| compound | symmetry | system | theory | remark | result | lab value |
|---|---|---|---|---|---|---|
| SrPbH2O2ClBr | P3m1 | ε_[11-20] = +0.8%, uniaxial | DFT (LDA) | - | hole effective mass (harmonic mean over directions) 1.820 m0; E_strain 0.159 meV atom⁻¹; axial stress under uniaxial loading (tensile positive) 0.339 GPa | - |
| LaYSiN2O2 | P3m1 | - | LAK | - | hole effective mass (harmonic mean over directions) 1.815 m0 | - |
| Mg2Pb2SSe3 | P3m1 | - | PBEsol+D3(BJ) | - | hole effective mass (harmonic mean over directions) 0.976 m0 | - |
| vacancy-ordered double perovskite Cs2PtCl6 | - | ε_[110] = -0.8%, uniaxial | WC | doubtful | hole effective mass (harmonic mean over directions) 3.214 m0 | - |
| CdZn5S6 | R3 | +3% uniaxial strain along [11-20] | SOGGA | - | hole effective mass (harmonic mean over directions) 0.409 m0 | - |
| Li2TaNbO6 | Imm2 | - | mBEEF | - | hole effective mass (harmonic mean over directions) 1.707 m0 | - |
| C26H18Se2 | P-1 | at 0.5 GPa | r²SCAN+D3(BJ) | doubtful: two programs disagree under rVV10 | hole effective mass (harmonic mean over directions) 3.299 m0 | - |
| MnI2 | C2/m | - | rVV10 | - | hole effective mass (harmonic mean over directions) 0.663 m0; largest local magnetic moment (spin contribution) 4.481 Bohr magnetons | MnI2 (CdI2 type, P-3m1): ordered moment 4.6 μB (for Mn, helimagnetic phase) |
| GeBr4 | I-42m | pressure: 6 GPa | HSE06+D3 | doubtful | hole effective mass (harmonic mean over directions) 0.689 m0 | - |
| Ba3SSe2 | P-3m1 | - | DFT (LDA) | - | hole effective mass (harmonic mean over directions) 0.447 m0; arithmetic mean of the Voigt and Reuss shear moduli 25.70 GPa; Hill Young's modulus E_H 65.03 GPa; elastic stiffness c11 78.59 GPa; elastic stiffness c12 25.05 GPa | - |
| Cu2ZnHfS4 | I-4 | - | DFT-r2SCAN | doubtful | hole effective mass (harmonic mean over directions) 1.626 m0 | - |
| KMnSb | P4/nmm | - | DFT-PBEsol | - | hole effective mass (harmonic mean over directions) 0.662 m0; largest local magnetic moment (spin contribution) 3.729 Bohr magnetons; magnetocrystalline anisotropy K per atom (K > 0 for an easy axis) 0.152 meV atom⁻¹; uniaxial magnetocrystalline anisotropy constant K_u (positive for easy axis) 0.881 MJ/m³; m_L (most magnetic element) 0.046 Bohr magnetons | ordered moment 4.1 μB (powder, for Mn, 11 K, neutron diffraction) |
| 1T-HfS2 | P-3m1 | +1% uniaxial strain along [0001] | DFT (LDA) | - | hole effective mass (harmonic mean over directions) 0.338 m0 | - |
| YAl2N3 | Amm2 | - | DFT-PBEsol | - | hole effective mass (harmonic mean over directions) 0.335 m0 | - |
| CH3N3O2Se | P-1 | - | r²SCAN+D3(BJ) | doubtful | hole effective mass (harmonic mean over directions) 3.676 m0 | - |
| Cu2CdSiS3Se | Cm | - | DFT-r2SCAN | - | hole effective mass (harmonic mean over directions) 0.537 m0; arithmetic mean of the Voigt and Reuss shear moduli 29.69 GPa; Hill Young's modulus E_H 79.00 GPa; Hill-averaged Poisson ratio 0.330; polycrystalline longitudinal sound velocity 5.033 km/s | - |
| GaAl2BN4 | P2/m | - | DFT-PBEsol | - | hole effective mass (harmonic mean over directions) 0.648 m0 | - |
| NaCu2InTiSe4 | P-42m | - | DFT-HSE06 | doubtful | hole effective mass (harmonic mean over directions) 0.747 m0 | - |
| Cd2Mg3S3Se2 | Imm2 | +0.8% (010) biaxial strain | BEEF-vdW | doubtful | hole effective mass (harmonic mean over directions) 0.528 m0 | - |
| GaAlN2 | Cm | -0.8% (001) biaxial strain | DFT-PBEsol | - | hole effective mass (harmonic mean over directions) 0.607 m0; E_strain 1.715 meV atom⁻¹; direction-averaged in-plane stress σ_ip (positive for tension) -3.055 GPa | - |
| MgZn3Hg2S2Se4 | Cm | - | DFT-r2SCAN | - | hole effective mass (harmonic mean over directions) 0.296 m0 | - |
| KNCO | R3m | - | DFT-r2SCAN | doubtful | hole effective mass (harmonic mean over directions) 2.765 m0 | - |
| InAl6P2As5 | Imm2 | - | DFT-PBEsol | - | hole effective mass (harmonic mean over directions) 0.273 m0 | - |
| CsTlCu2Br4 | I222 | - | DFT-PBEsol | - | hole effective mass (harmonic mean over directions) 2.371 m0; arithmetic mean of the Voigt and Reuss shear moduli 2.63 GPa; Hill Young's modulus E_H 7.21 GPa; Hill-averaged Poisson ratio 0.369; polycrystalline longitudinal sound velocity 1.609 km/s | - |